Simulation summary

Crystal	Space group	Functional	Atomic volume [Å^3/atom]	measured
Ni$_2$MnS$_3$	R-3c, no. 167	r2SCAN meta-GGA	15.0	-
WSe$_2$	P6$_3$/mmc, no. 194	HSE06+D3	18.9	volume = 20.15 Å³/atom (diffraction)
Be$_2$Ni$_3$O$_8$	R-3m, no. 166	r²SCAN+U+rVV10	8.2	-
sillenite-type Bi$_{12}$GeO$_{20}$	-	HSE06 hybrid DFT	16.1	volume = 15.82 Å³/atom (diffraction)
Cu$_3$AsS$_2$	Imm2, no. 44	r2SCAN meta-GGA	16.9	-
MnFeB	C2/m, no. 12	r2SCAN meta-GGA	9.4	-
AcZrNbO$_6$	P-31c, no. 163	r2SCAN meta-GGA	15.1	-
ordered Mg$_{0.5}$Hg$_{0.5}$As$_4$	C222$_1$, no. 20	r2SCAN meta-GGA	24.3	-
rock-salt ScN	-	r²SCANh	11.3	volume = 11.46 Å³/atom (diffraction)
In$_5$ON$_4$	P-3m1, no. 164	r2SCAN meta-GGA	15.8	-
Ge$_3$As$_4$	Pnma, no. 62	HSE06 hybrid DFT	29.9	-
Ga4SiAs4	P31m	r2SCAN meta-GGA	22.5	-
Zn2TeSe	R3m	r²SCAN+rVV10	25.2	-
AgHg$_2$GaTe$_4$	I-42m, no. 121	HSE06+D3	31.3	-
Co$_3$RuB$_5$	P-1, no. 2	r2SCAN meta-GGA	8.0	-
Ca2Ni9Al8	R-3m	r2SCAN meta-GGA	13.7	-
HfNbCu	P4/nmm, no. 129	r2SCAN meta-GGA	17.1	-
Er$_2$Mo$_2$O$_7$	P2$_1$, no. 4	r²SCAN+U	12.3	-
MgRhIn$_2$	Fm-3m, no. 225	r2SCAN meta-GGA	18.2	-
cubic antiperovskite Ca$_3$GeO	Pm-3m, no. 221	r²SCAN+rVV10	20.6	volume = 21.14 Å³/atom (diffraction)
IrTe$_2$	P2/m, no. 10	vdW-DF-cx	23.9	IrTe2 (C2): volume = 23.77 Å³/atom (100 K, diffraction)
Sr$_3$LaBi$_3$	R3c, no. 161	r²SCAN+rVV10	36.3	-
Ta$_3$V$_2$CrC	Fd-3m, no. 227	r2SCAN meta-GGA	14.0	-
CaCu5-type YCu$_5$	P6/mmm, no. 191	r2SCAN meta-GGA	14.5	volume = 14.76 Å³/atom (diffraction)
BaAlGe3	I4mm	DFT (PBEsol)	22.6	-
Ag$_2$CuAsSe$_4$	I-42m, no. 121	HSE06 hybrid DFT	24.7	-
ordered LiMgGa$_{0.5}$Al$_{0.5}$N$_2$	P2$_1$, no. 4	r²SCAN+rVV10	9.9	-
VCoSi	P-62m, no. 189	r2SCAN meta-GGA	11.9	VCoSi (Pnma): volume = 12.23 Å³/atom (293 K, diffraction)
FeZn$_3$	P6$_3$/mmc, no. 194	r2SCAN meta-GGA	13.2	-
NaAgIn$_2$Se$_2$S$_2$	R-3m, no. 166	r2SCAN meta-GGA	21.9	-
Ti2O3F2	C2	r2SCAN meta-GGA	11.1	-
Cu$_6$SnO$_3$	R-3, no. 148	r2SCAN meta-GGA	11.7	-